Computed values

formula, space group, case, functional, average volume per atom [Å³ per atom], measured
tetragonal La2MnAlO6, "P4/mmm, No. 123", -, DFT-PBE, 11.5, -
tetragonal GeZrO4, "P-4m2, No. 115", -, DFT-PBE, 11.0, GeZrO4 (I41/a): volume = 10.41 Å³/atom (diffraction)
trigonal Li6In5Al, "P3m1, No. 156", at 10 GPa, DFT (LDA), 15.5, -
triclinic ordered Na3.5Li0.5B2O5, "P1, No. 1", -, SevenNet-l3i5 (machine-learned potential), 11.6, -
trigonal InB5N6, "P3m1, No. 156", -, MACE-MPA-0 (machine-learned potential), 7.4, -
Mn, Im-3m, -, DFT-PBE, 11.0, Mn (I-43m): volume = 12.20 Å³/atom (diffraction)
tetragonal Na2La2Zr3O10, "I4/mmm, No. 139", -, SevenNet-l3i5+D3(BJ) (machine-learned potential), 14.8, -
tetragonal ReMoO6, "P4mm, No. 99", "ε_[100] = +1%, uniaxial", DFT-PBEsol, 13.5, -